r2SCAN meta-GGA predicts that Fe3CoAs4 (Pm) has an average volume per atom of 14 Å^3/atom.

rev-vdW-DF2 gives Sn3P2 (R-3m) an average volume per atom of 24 Å^3/atom.

r2SCAN+U+rVV10 gives MnSnVO6 (P21/c) an average volume per atom of 12 Å^3/atom.

r2SCAN meta-GGA predicts that CuTi2N3 (R-3m) (no spin) has an average volume per atom of 11 Å^3/atom.

r2SCAN meta-GGA gives Sc3ZrGeAs3 (Pm-3m) an average volume per atom of 20 Å^3/atom.

r2SCAN meta-GGA predicts that K2SnTe3 (Cmce) has an average volume per atom of 37 Å^3/atom. When it is measured, the volume is 36.01 Å³/atom (170 K, diffraction).

r2SCAN+rVV10 predicts that Co2Sb2Se5 (P2/m) has an average volume per atom of 21 Å^3/atom.

r2SCAN meta-GGA gives Co2Pd5TlAs2 (I4/mmm) an average volume per atom of 15 Å^3/atom.

r2SCAN+rVV10 predicts that ZnAl2SnO6 (Pna21) has an average volume per atom of 10 Å^3/atom.

r2SCAN meta-GGA predicts that GaTi2SiN5 (P21/m) has an average volume per atom of 11 Å^3/atom.

r2SCAN meta-GGA predicts that Ta2Fe3Co (P63/mmc) has an average volume per atom of 13 Å^3/atom.

r2SCAN+U gives Ni3HfO5 (P21/c) an average volume per atom of 10 Å^3/atom.